We ran HISS on Ti3Y [P63/mmc, no. 194] and found that its density of states within about 0.2 eV of the Fermi level is 0.746 states/eV per atom.

When Ag3La4Zn [P4/mmm, no. 123] (at 8 GPa) is calculated with hybrid DFT (HSE06), the density of states within about 0.2 eV of the Fermi level is 0.709 states/eV per atom.

We ran rev-vdW-DF2 on InNbSc [I4mm, no. 107] and found that its density of states within about 0.2 eV of the Fermi level is 0.974 states/eV per atom and its mean Fermi velocity is 2.402 10⁵ m/s.

When Cd3CoNi2 [P4/mmm, no. 123] (on the lattice of CoNi2Ga3) is calculated with hybrid DFT (HSE06), the density of states within about 0.2 eV of the Fermi level is 0.332 states/eV per atom.

We ran DFT (r2SCAN) on hexagonal MnCoGe [P63/mmc] (+1.6% biaxial strain in the (10-10) plane) and found that its density of states within about 0.2 eV of the Fermi level is 0.378 states/eV per atom, its spin polarisation near the Fermi level is 0.08 %, its largest spin moment on one atom is 3.696 μB, its energy relative to the unstrained cell is 4.732 meV/atom and its mean in-plane stress, positive in tension is 3.690 GPa. Experiment gives MnCoGe (hexagonal Ni2In-type, P63/mmc) an ordered moment of 2.4 μB (for Mn, NMR).

We ran DFT (r2SCAN) on Ba2BiIn6Sb [Amm2, no. 38] and found that its density of states within about 0.2 eV of the Fermi level is 0.367 states/eV per atom.

We ran N12-SX on Al2Pt3RhY2 [P3m1, no. 156] and found that its density of states within about 0.2 eV of the Fermi level is 0.388 states/eV per atom.

We ran DFT (LDA) on InMgZr2 [Pmmm, no. 47] (on the lattice of Zr2ZnIn) and found that its density of states within about 0.2 eV of the Fermi level is 0.749 states/eV per atom and its mean Fermi velocity is 3.267 10⁵ m/s.

When LaYSeS [R3m] is calculated with vdW-DF3-opt2, the density of states within about 0.2 eV of the Fermi level is 0.444 states/eV per atom and the mean Fermi velocity is 4.971 10⁵ m/s.

When Cu3Au-type Ni3Sn (+1.5% biaxial strain in the (001) plane) is calculated with DFT-PBEsol, the density of states within about 0.2 eV of the Fermi level is 0.679 states/eV per atom, the mean Fermi velocity is 1.499 10⁵ m/s, the energy relative to the unstrained cell is 4.375 meV/atom and the mean in-plane stress, positive in tension is 3.699 GPa.

We ran DFT (LDA) on CuPd [P-6m2, no. 187] and found that its density of states within about 0.2 eV of the Fermi level is 0.463 states/eV per atom and its mean Fermi velocity is 6.371 10⁵ m/s.

We ran hybrid DFT (HSE06) on GaHfInY [F-43m, no. 216] and found that its density of states within about 0.2 eV of the Fermi level is 0.863 states/eV per atom and its mean Fermi velocity is 4.035 10⁵ m/s.

We ran hybrid DFT (HSE06) on PPt4Si [R-3m, no. 166] (on the lattice of Rh4SiP) and found that its density of states within about 0.2 eV of the Fermi level is 0.630 states/eV per atom.

When ReRh2 [Cmcm] (+2% biaxial strain in the (010) plane, other dimensions held) is calculated with WC, the density of states within about 0.2 eV of the Fermi level is 0.685 states/eV per atom.

We ran hybrid DFT (HSE06) on Ag3Te [Pm-3m, no. 221] and found that its density of states within about 0.2 eV of the Fermi level is 0.155 states/eV per atom and its mean Fermi velocity is 12.75 10⁵ m/s.

We ran rMS-RPBEl on MoSi2W [Imm2, no. 44] (on the lattice of WTiSi2) and found that its density of states within about 0.2 eV of the Fermi level is 0.764 states/eV per atom and its mean Fermi velocity is 5.131 10⁵ m/s.

We ran DFT (r2SCAN) on CuPdSr2 [R3m, no. 160] (-1% biaxial strain in the (11-20) plane) and found that its density of states within about 0.2 eV of the Fermi level is 0.647 states/eV per atom, its mean Fermi velocity is 4.908 10⁵ m/s, its energy relative to the unstrained cell is 0.998 meV/atom and its mean in-plane stress, positive in tension is -0.479 GPa.

We ran DFT (r2SCAN) on Pt2Ru4TaW [I4/mmm, no. 139] and found that its density of states within about 0.2 eV of the Fermi level is 0.515 states/eV per atom.

We ran DFT (r2SCAN) on GaPtZn [P-62m, no. 189] and found that its density of states within about 0.2 eV of the Fermi level is 0.230 states/eV per atom.

We ran DFT (r2SCAN) on BaPdSb [P-6m2, no. 187] and found that its density of states within about 0.2 eV of the Fermi level is 0.627 states/eV per atom, its mean Fermi velocity is 4.684 10⁵ m/s, its Drude plasma energy (mean over directions) is 4.156 eV, its Drude plasma energy (in the basal plane) is 4.984 eV, its Drude plasma energy (along c) is 1.468 eV and its resistivity times mean free path, ρλ (mean over directions) is 19.23 10⁻¹⁶ Ω m².

When CPb5Si2 [Cmm2, no. 35] is calculated with DFT (r2SCAN), the density of states within about 0.2 eV of the Fermi level is 0.450 states/eV per atom.

When SSnTe [C2/m, no. 12] (+1.6% biaxial strain in the (100) plane, other dimensions held) is calculated with rev-vdW-DF2, the density of states within about 0.2 eV of the Fermi level is 0.299 states/eV per atom, the energy relative to the unstrained cell is 4.652 meV/atom and the mean in-plane stress, positive in tension is 1.499 GPa.

When Al4N2PSb [Pm] (+0.5% uniaxial strain along [001]) is calculated with BLYP, the density of states within about 0.2 eV of the Fermi level is 0.117 states/eV per atom, the energy relative to the unstrained cell is 0.123 meV/atom and the uniaxial stress, positive in tension is 0.596 GPa.

When Cr3Si-type Mo3Si (on the lattice of Ti3Si) is calculated with WC, the density of states within about 0.2 eV of the Fermi level is 0.537 states/eV per atom.